{"formula": "tetragonal Mg3Cd2ZnTe6", "sg": "P-4m2", "xc": "HSE06", "mean atomic volume [A^3/atom]": 33.4}
{"formula": "MgCo2O3", "sg": "Cmmm", "xc": "PET-OMat-S (machine-learned potential)", "mean atomic volume [A^3/atom]": 11.1}
{"formula": "tetragonal SrTiPb2O6", "sg": "P4mm", "xc": "MACE-MPA-0 (machine-learned potential)", "remark": "doubtful: it relaxed to a cell whose proportions differ from the given one's by over 8%", "mean atomic volume [A^3/atom]": 15.2}
{"formula": "cubic CoNiAs", "sg": "F-43m", "xc": "PBEsol", "mean atomic volume [A^3/atom]": 12.8}
{"formula": "BaIrPb", "sg": "P4/nmm", "xc": "PET-MAD-S 1.6 (machine-learned potential)", "mean atomic volume [A^3/atom]": 30.0}
{"formula": "tetragonal Ni2Co3", "sg": "I4/mmm", "xc": "PBEsol", "mean atomic volume [A^3/atom]": 10.4}
{"formula": "monoclinic C12Cl8AuN5O3", "sg": "C2", "xc": "SevenNet-l3i5+D3(BJ) (machine-learned potential)", "mean atomic volume [A^3/atom]": 18.6}
{"formula": "cubic ScBi", "sg": "Pm-3m", "xc": "PBEsol", "mean atomic volume [A^3/atom]": 24.7}
{"formula": "K2LiAg3V2O8", "sg": "P-4", "case": "+2% biaxial strain in the (001) plane", "xc": "PET-OMat-S+D3(BJ) (machine-learned potential)", "mean atomic volume [A^3/atom]": 14.8}
{"formula": "cubic HfNbIr6", "sg": "Fm-3m", "xc": "SevenNet-0 (machine-learned potential)", "mean atomic volume [A^3/atom]": 15.3}
{"formula": "BaLuAgS3", "sg": "Cmcm", "case": "-0.5% biaxial strain in the (001) plane", "xc": "PBEsol", "mean atomic volume [A^3/atom]": 22.6}
{"formula": "hexagonal ZrTe", "sg": "P-6m2", "xc": "r²SCAN", "mean atomic volume [A^3/atom]": 24.3, "expt.": "volume 23.68 Å³/atom (diffraction)"}